{"compound": "tetragonal NbBiBa2O6", "space_group": "No. 123", "system": "constrained to the Pb2BiNbO6 lattice", "measured": "NbBiBa2O6 (double perovskite, R-3): band gap 2.8 eV (film, 300 K, UV-vis-NIR absorption)", "method": "PBE", "calculated electronic band gap [eV]": 0.00}
{"compound": "orthorhombic SnLi4SiP4", "space_group": "No. 38", "method": "PBE", "calculated electronic band gap [eV]": 0.00}